Computed values

LaCuCdAs2 [No. 156] by HSE06 hybrid DFT => calculated electronic band gap 0.5 eV
K2MgTe2 [No. 72] by HSE06 hybrid DFT => calculated electronic band gap 3.2 eV
Cs2Au2SnS4 [No. 70] by r2SCAN+rVV10 => calculated electronic band gap 2.3 eV
Mg8Ge8As12P3N [No. 5] by r2SCANh => calculated electronic band gap 1.6 eV
Al2SiTe [No. 122], start: r²SCAN by GW (G₀W₀@r2SCAN) => calculated electronic band gap 1.8 eV
CdZn4Se4S [No. 82] by r2SCAN+rVV10 => calculated electronic band gap 1.8 eV
CdAlAsTe [No. 160] by DD-r2SCANH with spin-orbit coupling => calculated electronic band gap 1.1 eV
Ca7Ag16BSe16 [No. 8] by HSEsol => calculated electronic band gap 0.0 eV
VW7Se16 [No. 187] by HSE06 hybrid DFT => calculated electronic band gap 0.0 eV
MgAl2GeN4 [No. 31] by HSE06 hybrid DFT => calculated electronic band gap 4.8 eV
face-centered cubic rhenium by r2SCAN meta-GGA => calculated electronic band gap 0.0 eV [experiment: Re (P63/mmc): band gap 0 eV (a metal, no gap)]
Sb2SiTe4 [No. 166] by HSE06 hybrid DFT => calculated electronic band gap 0.6 eV